tetragonal PtNiCuAl₃ (P4mm), neutral antisite nickel on the copper sublattice (Ni_Cu), 24 atoms/cell; r2SCAN meta-GGA (remark: doubtful: a label or description may not fit the structure that was computed); mean outward shift of the defect site's first shell of neighbours: -0.019 Å
orthorhombic ScGaN₂ (Pmmn); DFT (PBEsol); density: 5.729 g/cm³; mean distance to the nearest neighbour: 2.130 Å; lattice constant a: 3.082 Å; lattice constant b: 4.438 Å; lattice constant c: 6.047 Å; mean distance from Ga to its 6 nearest neighbours: 2.154 Å
FeSi, film with its surfaces parallel to the (101̄0) planes, ≈7-Å-thick layer; DFT (PBE); lattice constant a: 2.753 Å; lattice constant b: 7.035 Å; mean distance to the nearest neighbour: 2.334 Å; height between the outermost atoms: 6.265 Å
orthorhombic Sn₃Ge₃Si₂ (Fmm2); GFN1-xTB (tight binding); shear modulus (Hill average): 25.22 GPa; Young's modulus (Hill average): 67.47 GPa; highest zone-centre vibration of the computed cell: 348.8 cm⁻¹; energy of mixing from Ge3Si and Sn3Si in the P-4m2 structure: -156.6 meV/atom; Poisson's ratio (Hill average): 0.338; Vickers hardness (empirical estimate): 3.809 GPa
Hf3S4Se2, Br substituting for S (site 1 of 2) in a sheet, 8.33% Br; DFT (PBE) (remark: doubtful); work function: 4.91 eV
hexagonal In₂GaAlO₆ (P6̄m2), neutral antisite aluminum on the indium sublattice (Al_In), 30 atoms/cell; HSE06@PBE; calculated widest gap near the Fermi level: 3.095 eV; calculated gap between filled and empty levels: 3.095 eV
orthorhombic WTe₂ (Pmn2₁), 2D form, 2L; PBE+D3(BJ); work function: 4.36 eV; vs measured: WTe2 (Pmn21): work function = 4.9 eV ((001) face, laser ARPES)
hexagonal Au₂AgSn (P6̄m2), arsenic substitutional on tin (As_Sn), 1 of 8 replaced; DFT (PBE) (remark: doubtful: it includes the strain energy of another functional's geometry); substitution energy: 0.64 eV
Ni2SiO4 (Fd-3m), Ga substituting for Si, 25% Ga; HSE06 hybrid DFT; calculated widest gap near the Fermi level: 3.375 eV; calculated gap between filled and empty levels: 0.000 eV; net spin moment of the cell: 15 μB; largest spin moment on one atom: 1.698 μB
cubic Cs₃AlF₆(110) surface, 6.5-Å-thick slab; PBE0@PBE; electron affinity: 0.86 eV
tetragonal Cs₂AgBiIBr₅ (I4mm); DFT (PBEsol); mean electronic relative permittivity: 5.762; long-wavelength refractive index (mean over directions): 2.400
wurtzite MgO (P6₃mc), neutral fluorine interstitial (Fᵢ), 36-atom simulation cell, Mg-rich chemical potentials; DFT (PBEsol); formation energy: 0.08 eV
monoclinic Al₃GaO₆ (Cm); MACE-MPA-0+D3(BJ) (machine-learned potential); energy of mixing from Ga2O3 and Al2O3 in the C2/m structure: 16.62 meV/atom
gamma′-NbCo₃, tantalum substitutional on niobium (Ta_Nb), 1 of 8 replaced; PET-OMAD-S (machine-learned potential); substitution energy: -0.30 eV
In2Ga3As5 (R3m), neutral In-on-Ga antisite (site 1 of 3), 30-atom cell; DFT (PBE); mean outward shift of the defect site's first shell of neighbours: 0.134 Å; largest shift of a host atom: 0.147 Å
GeTiO₃, antimony substitutional on germanium (Sb_Ge) in a sheet, 25% Sb doping; DFT (PBEsol); height between the outermost atoms: 4.141 Å; change in area per atom: 0.519 %
rhombohedral LiNbO₃(112̄0) surface (R3c), 10.1-Å-thick slab; DFT-LDA; calculated smallest direct gap: 3.113 eV; vs measured: bulk LiNbO3 (R3c): smallest direct gap = 4.12 eV (optical absorption)
ZnO(101̄0) surface, 5.7-Å-thick slab; r2SCAN meta-GGA; surface energy: 1.04 J/m2
monoclinic Y₂GeSiO₇ (Cm), nitrogen substitutional on oxygen (N_O) (site 1 of 5), 1 of 21 replaced; r2SCAN+rVV10; net spin moment of the cell: 1 μB; largest spin moment on one atom: 0.584 μB
Si(001) surface, slab thickness 13.7 Å, H-passivated; HSEsol; calculated smallest direct gap: 1.614 eV; vs measured: bulk Si (diamond, Fd-3m): smallest direct gap = 3.35 eV (0 K, at zone centre)
RuFe2Ni (P4/mmm), (110) surface, 8.4 Å film; DFT (PBE); work function: 4.78 eV
zinc-blende SiGe (F4̄3m); HSE06 hybrid DFT; calculated band gap: 1.13 eV; vs measured: Si0.5Ge0.5 (alloy, amorphous): optical gap = 1.45 eV (film, hydrogenated a-Si,Ge:H, about 50 at.% Ge, glow discharge, Tauc plot)
monoclinic SrEuMg₄Sb₄ (P2/m), germanium substitutional on antimony (Ge_Sb) (site 1 of 2), 25% Ge doping; DFT (PBEsol); lattice constant a: 7.553 Å; lattice constant b: 4.587 Å; lattice constant c: 8.024 Å; mean distance from the doped site to its 4 nearest neighbours: 2.727 Å; change in volume per atom: -4.176 %
wurtzite GaAs (P63mc), (11-20) surface, 12.0 Å film; DFT (PBE) (remark: doubtful: it includes the strain energy of another functional's geometry); surface energy: 0.49 J/m2; vs measured: GaAs (zinc-blende, F-43m): surface energy = 0.86 J/m² ((110) face)